La2Ni4CuGe3 (P-4m2) by r2SCAN → volume 16.8 Å³/atom
Ir6Ga3Sn2B2 (P-62m) by r2SCAN → volume 15.1 Å³/atom
ScZr2Sn (P4/mmm) by r2SCAN → volume 22.3 Å³/atom
RbNp(AsO4)2 (R-3) by r²SCAN+U → volume 17.5 Å³/atom
Ga2Nb3S6 (R32) by r²SCAN+rVV10 → volume 20.5 Å³/atom
BaTi4Se8 (R-3m) by r²SCAN+rVV10 → volume 27.0 Å³/atom
Zr2As5 (Cmcm) by r²SCAN+rVV10 → volume 19.7 Å³/atom
ScHf2Ir9 (P4/mmm) by r2SCAN → volume 15.2 Å³/atom
Mg2ZnInGa (P2_1/m) by r2SCAN → volume 20.6 Å³/atom
HfSi2 (P6_222) by r2SCAN → volume 16.0 Å³/atom [experiment: HfSi2 (Cmcm): volume = 16.23 Å³/atom (diffraction)]
W3Mo5 (Pmm2) by r2SCAN → volume 15.7 Å³/atom
RbTl2SbO4 (Cm) by r2SCAN → volume 22.5 Å³/atom